First-principles data

formula, symmetry, case, theory, remark, result, expt.
cubic In2Pt, Fm-3m, -, PET-OMAD-S (machine-learned potential), -, Poisson's ratio (Hill average) 0.376; longitudinal speed of sound in a polycrystal 3.509 km/s; transverse speed of sound in a polycrystal 1.565 km/s; elastic Debye temperature 188.8 K, -
monoclinic NbYO4, P2/c, uniaxial strain ε = -2.4% along [100], CHGNet 0.3.0 (machine-learned potential), without LO-TO splitting, highest zone-center phonon frequency 739 cm⁻¹, "unstrained NbYO4 (M fergusonite (monoclinic), C2/c): highest zone-centre phonon = 832 cm⁻¹ (Raman-active modes only, Raman spectroscopy)"
trigonal BeSe, P-3m1, -, r2SCAN+D3(BJ), -, volume 18.3 Å³ per atom, -
trigonal TaSnAsO6, P312, -, HSE06 hybrid DFT, -, formation energy -1.78 eV per atom, -
tetragonal Cu3InPd2, P4/mmm, -, DFT (PBEsol), -, formation energy -0.10 eV per atom, -
akimotoite (MgSiO3), -, uniaxial strain ε = +3% along [0001], HSE06 hybrid DFT, -, theoretical band gap 7.87 eV, "unstrained MgSiO3 (enstatite, Pbca): band gap = 8.8 eV (300 K, normal-incidence specular reflectance)"
trigonal PtRbO6I, P312, -, r2SCAN meta-GGA, -, volume 16.6 Å³ per atom, -
rock-salt ScN, Fm-3m, "+3% biaxial strain in the (110) plane, other dimensions held", PET-OMat-S (machine-learned potential), -, lowest optical phonon at the zone centre (negative if imaginary) 181.9 cm⁻¹, -
trigonal Ta3Hf2N4, P-3m1, -, WC, -, density of states within about 0.2 eV of the Fermi level 0.338 states/eV per atom, -
tetragonal Al2Ni3Ta, P4/mmm, -, DFT (PBEsol), -, lowest optical phonon at the zone centre (negative if imaginary) 114.7 cm⁻¹; resistivity from phonons at 300 K (in the basal plane) 11.68 μΩ cm; resistivity from phonons at 300 K (along c) 16.49 μΩ cm; electrons' mean free path at 300 K 7.517 nm, -
trigonal TiHfBS, P-3m1, -, MACE-MPA-0 (machine-learned potential), -, bulk modulus 154 GPa, -
trigonal MgCa2S3, P-3m1, -, DFT (PBEsol), -, static dielectric constant 12.8, -
CaCuSi2, P63/mmc, -, MACE-MPA-0 (machine-learned potential), -, formation energy -0.26 eV per atom, -
chalcopyrite GaLiSe2, -, -, HSE06 hybrid DFT, -, theoretical smallest direct gap 3.184 eV, "band gap = 3.4 eV (powder, optical band gap)"
MgZn2S2Te, P3m1, -, TASK, -, mean electron effective mass 0.26 electron masses, -
CrB-type VB, -, "+2.4% biaxial strain in (100), no Poisson relaxation", HSE06 hybrid DFT, -, theoretical band gap 0.00 eV, "unstrained VB (Cmcm): band gap = 0 eV (metallic, no gap)"
monoclinic Mo2ZrO8, C2/c, uniaxial strain ε = -1.5% along [001], r2SCAN meta-GGA, -, lowest optical phonon at the zone centre (negative if imaginary) 67.07 cm⁻¹; mean electronic relative permittivity 4.572; long-wavelength refractive index (mean over directions) 2.138, -
ZnAl2O4 spinel, Fd-3m, -, r2SCAN meta-GGA, without LO-TO splitting, highest zone-center phonon frequency 781 cm⁻¹, "highest zone-centre phonon = 758 cm⁻¹ (single crystal, Raman)"
orthorhombic PbO, Pnma, "biaxial ε∥ = -3%, (100) plane", LDA (VWN), -, theoretical smallest direct gap 1.748 eV, "unstrained PbO (P4/nmm): smallest direct gap = 2.84 eV (300 K, optical absorption)"
rhombohedral Sn4SSe3, R-3m, uniaxial strain ε = -2.4% along [1-100], r2SCAN meta-GGA, -, lattice constant a 4.150 Å; lattice constant c 41.68 Å; density 5.872 g/cm³; mean distance to the nearest neighbour 2.951 Å; shortest distance from Sn to its first shell of neighbours 2.895 Å; longest distance from Sn to its first shell of neighbours 3.001 Å, -
rhombohedral ZnBa, R-3m, -, BEEF-vdW, -, volume 40.9 Å³ per atom, -
2H-WSe2, P63/mmc, -1.5% uniaxial strain along [11-20], r2SCAN+D3(BJ), without LO-TO splitting, highest zone-center phonon frequency 313 cm⁻¹, unstrained WSe2 (P63/mmc): highest zone-centre phonon = 310 cm⁻¹ (resonant Raman scattering)
monoclinic Mg5CaSe6, C2/m, "biaxial ε∥ = -0.5%, (100) plane", r2SCAN meta-GGA, -, longest distance from Ca to its first shell of neighbours 2.875 Å; strain normal to the (100) plane 0.284 %, -
tetragonal PdNb2, P4/nmm, -, DFT (PBEsol), without LO-TO splitting, highest zone-center phonon frequency 241 cm⁻¹, -